DFT results

the (11-20) rhombohedral ordered Zr₀.₅Ti₀.₅N surface (R-3m) (t_film = 4.6 Å) was studied in DFT-LDA, where its work function Φ equals 3.38 eV. Within r2SCAN meta-GGA, monoclinic ordered Hf₀.₆Ti₀.₄N (C2/m) is found to have a density of electronic states g(E) within roughly 0.4 eV on either side of the Fermi level of 0.380 states/eV per atom. Within DFT-LDA, hexagonal MoTe₂ is found to have a hole effective mass (harmonic mean over directions) of 1.548 m_0. Within GGA-PBEsol, L10 NiFe (P4/mmm) is found to have an atomic volume of 10.8 Å³/atom. When it is measured, the volume is 11.49 Å³/atom (diffraction). Within PBE0@PBE, an isolated sheet of monoclinic ordered Sn₀.₅Ge₀.₅S₂ (P2/m) (1L) is found to have an E_vac − E_CBM of 4.97 eV. AlN (F-43m) was studied in GGA-PBEsol, where its bulk modulus B0 equals 202 GPa. Measurements on AlN (wurtzite, P63mc) find a bulk modulus of 210 GPa (derived from measured elastic constants). An isolated sheet of orthorhombic Sb₂Se₃ (Pnma) (thickness of 2 layers) was studied in PBE+D3(BJ), where its VBM depth below vacuum equals 4.97 eV. As measured, Sb2Se3 (orthorhombic, Pbnm setting, Pnma) has an ionisation energy of 5.13 eV ((100) face, XPS valence band edge and secondary electron cut-off). monoclinic MgCdZn₄O₆ (Cm) was studied in GGA-PBE, where its shortest interatomic distance equals 1.982 Å. Within GGA-PBE, Ta_Zr in monoclinic ZrAl₃ (C2/m) (sublattice concentration 1/8) is found to have a density of electronic states g(E) within roughly 0.4 eV on either side of the Fermi level of 0.279 states/eV per atom. Within GGA-PBEsol, a thin film exposing the (10-10) face of NiAs (approx. thickness 9 Å, Sb instead of the outermost As) is found to have a ⟨dNN⟩ of 2.378 Å, a thickness d from the bottommost to the topmost atom of 8.580 Å and a distance from a substituted site to the nearest host atom in the film of 2.554 Å. Within revPBE+D3(BJ), the (10-11) Te-I surface (t_film = 17.9 Å) is found to have a surface energy γ of 0.93 J/m2. A (100) film of AgIn (about 7 Å thick (on the ordered crystal's own axes)) was studied in DFT-LDA, where its density of electronic states g(E) within roughly 0.2 eV on either side of the Fermi level equals 0.375 states/eV per atom. Si2GeC (P-4m2) was studied in r2SCAN meta-GGA (remark: doubtful: the cell and its end members may not have kept one structure), where its mixing enthalpy with respect to F-43m SiGe and F-43m SiC equals 454.4 meV per atom. Neutral V_Se (site 4 of 4) in trigonal WSeTe (P3m1) (36-atom host supercell, chemical potentials taken from the elemental phases) was studied in PET-MAD-S 1.6 (machine-learned potential) (remark: doubtful: it includes the strain energy of another functional's geometry), where its formation energy E_f equals 3.54 eV. Neutral Al_Ga (4-fold site) in monoclinic InGa₂AlO₆ (Cm) (30-atom host supercell, chemical potentials taken from the elemental phases) was studied in GGA-PBE, where its formation energy E_f equals -2.57 eV. Within rev-vdW-DF2, Ba4HfZr3S12 (P-1) (remark: doubtful) is found to have a hole effective mass (harmonic mean over directions) of 0.373 m_0.